First-principles data

* Sr2PbO4-type SnCd<sub>2</sub>O<sub>4</sub>, (010) surface, 9.9 Å film: HSE06@PBE calculated smallest direct gap 2.029 eV
* CdPSe<sub>3</sub> (R-3, No. 148), freestanding sheet, 2 layers: PBE0@PBE calculated smallest direct gap 3.027 eV
* SnSSe (P-3m1), sheet, 4 layers: PBE+D3(BJ) calculated smallest direct gap 1.111 eV
* Na<sub>2</sub>HCl, (11-20)-oriented slab, about 7 Å thick ({110} on the underlying cubic axes), with F for the outermost Cl: HSEsol calculated smallest direct gap 3.683 eV
* Sn<sub>2</sub>K<sub>2</sub>AsSb (P3m1, No. 156), (11-20) surface, 6.5 Å film: PBE0@PBE calculated smallest direct gap 1.406 eV
* ZnCdCl<sub>2</sub>Br<sub>2</sub> (Cm, No. 8): SCAN calculated smallest direct gap 3.907 eV
* ordered Hf<sub>0.5</sub>Ti<sub>0.5</sub>O<sub>2</sub> (P-42<sub>1</sub>m, No. 113): GGA-PBE calculated smallest direct gap 2.457 eV
* zinc-blende InN, (110) surface, 3.5 Å film: GGA-PBE calculated smallest direct gap 1.169 eV [expt.: bulk InN (zincblende, F-43m): band gap 0.61 eV (direct)]
* MoWS<sub>2</sub>Se<sub>2</sub> (Pm, No. 6): r2SCAN+D3(BJ) calculated smallest direct gap 1.615 eV [expt.: MoWS2Se2 (alloy, P63/mmc): optical gap 1.74 eV (nanostructure, UV-Vis absorbance)]
* GaTaO4 (Pmc21), (010) surface, 5.0 Å film: GGA-PBE calculated smallest direct gap 3.380 eV
* sellaite (MgF<sub>2</sub>), (100) surface, 7.0 Å film: GGA-PBE calculated smallest direct gap 6.460 eV [expt.: bulk MgF2 (P42/mnm): band gap 12.2 eV]
* ordered Sc<sub>0.5</sub>In<sub>0.5</sub>N (P4/mmm, No. 123): HSE calculated smallest direct gap 2.076 eV
* h-MgO (P63/mmc), (10-10) surface, 18.1 Å film: RPBE calculated smallest direct gap 3.163 eV [expt.: bulk MgO (Fm-3m): band gap 7.6 eV]
* NaBiS2 (R-3m), (11-20) surface, 6.0 Å film: LDA calculated smallest direct gap 0.447 eV [expt.: NaBiS2 (alloy, Fm-3m): band gap 1.4 eV (nanostructure, optical absorption)]
* KSnAs (P63mc): HSE calculated smallest direct gap 0.882 eV
* CdHgCl4 (C2/m): LDA calculated smallest direct gap 2.312 eV
* beryllium cadmium zinc selenide (BeCdZnSe<sub>3</sub>) (P3m1, No. 156), (11-20) surface, 4.0 Å film: PBEsol+D3(BJ) calculated smallest direct gap 2.506 eV
* WSeTe (P-3m1, No. 164), freestanding sheet, 3 layers: LDA calculated smallest direct gap 1.398 eV
* sinoite (Si<sub>2</sub>N<sub>2</sub>O), (010) surface, 8.3 Å film: PBE0@PBE calculated smallest direct gap 5.316 eV
* ordered Zr<sub>0.5</sub>Ti<sub>0.5</sub>O<sub>2</sub> (I-4m2, No. 119): LDA+U calculated smallest direct gap 2.817 eV [expt.: Zr0.5Ti0.5O2 (alloy, Pbcn): band gap 3.65 eV (diffuse reflectance at room temperature)]
* ordered Sn<sub>0.5</sub>Ge<sub>0.5</sub>O<sub>2</sub> (P-42<sub>1</sub>m, No. 113), (100) surface, 9.2 Å film: LDA calculated smallest direct gap 1.475 eV
* Ga<sub>2</sub>NAs (P3m1, No. 156), (11-20) surface, 5.4 Å film: r²SCAN calculated smallest direct gap 1.146 eV
* beta-GaSe (P63/mmc), sheet, 1 layer: HSE06@PBE calculated smallest direct gap 2.943 eV [expt.: bulk GaSe (P63/mmc): smallest direct gap 1.97 eV (powder, diffuse reflectance)]
* WSSe (P-3m1, No. 164), freestanding sheet, 1 layer: HSE06@PBE calculated smallest direct gap 2.226 eV [expt.: WSSe (alloy, P63/mmc): optical gap 1.77 eV (1 layer, micro-photoluminescence peak)]